Calculated properties

Ba$_3$As$_2$Bi in P$\bar{6}$2m by PET-OMAD-S+D3(BJ) (machine-learned potential) -> volume 36 Å³ per atom
La$_2$AlTe in P4/mmm by DFT-HSE06 -> volume 33 Å³ per atom
LaYBi$_2$ in R$\bar{3}$m, ε$_{biax}$ = -0.5% in the (10$\bar{1}$0) plane by DFT-r2SCAN -> volume 34 Å³ per atom
Sn3GeO8 in P-4m2, -1% biaxial strain in the (110) plane by DFT-PBEsol -> volume 13 Å³ per atom
PbGeSi$_3$ in R3m by DFT-PBEsol -> volume 24 Å³ per atom
Hg2SeTe in R3m by HISS -> volume 32 Å³ per atom
TaVSn$_2$ in I4mm, pressure: 2 GPa by HISS -> volume 20 Å³ per atom
B2 rhodium aluminide, ε$_{biax}$ = -1% in the (110) plane by DFT-r2SCAN -> volume 13 Å³ per atom
VFeF6 in R-3, -1% biaxial strain in the (0001) plane by MACE-MPA-0 (machine-learned potential) -> volume 15 Å³ per atom
RuIr$_5$ in Cmmm by DFT-HSE06 -> volume 14 Å³ per atom
HfSeTe in P3m1 by rVV10 -> volume 29 Å³ per atom
GaAlNP in Pmc2$_1$ by PET-OMAD-S (machine-learned potential) -> volume 15 Å³ per atom
Fr$_2$Li$_2$ZnCuPo$_4$ in C222 by PET-MAD-S 1.6 (machine-learned potential) -> volume 34 Å³ per atom
M-yttrium orthotantalate by DFT-PBEsol -> volume 12 Å³ per atom [experiment: YTaO4 (P2/c): volume = 12.22 Å³/atom (diffraction)]
dinickel germanide in P6$_3$/mmc by r2SCAN+rVV10 -> volume 11 Å³ per atom
delta-Pd2Al3 in P-3m1 by optPBE-vdW -> volume 16 Å³ per atom
YInH$_6$ in R$\bar{3}$m by DFT-r2SCAN -> volume 10 Å³ per atom
SrMgZn2 in Amm2 by DFT-HSE06 -> volume 25 Å³ per atom
ordered In$_{0.25}$Ga$_{0.75}$P$_{0.5}$Sb$_{0.5}$ in R3m by DFT-PBEsol -> volume 26 Å³ per atom
FrCsKLaI$_6$ in F$\bar{4}$3m by PBE0 -> volume 55 Å³ per atom
AlN in P42/mnm, at 12 GPa by PET-OMat-S+D3(BJ) (machine-learned potential) -> volume 10 Å³ per atom [experiment: AlN (P63mc) at ambient pressure: volume = 10.43 Å³/atom (diffraction)]
HgZn5S3Te3 in P3m1 by DFT-r2SCAN -> volume 25 Å³ per atom
Ti$_3$Co in P6$_3$/mmc by PET-OMat-S (machine-learned potential) -> volume 15 Å³ per atom
Ti2NiAu in P4mm, +2.4% biaxial strain in the (100) plane by DFT (LDA) -> volume 15 Å³ per atom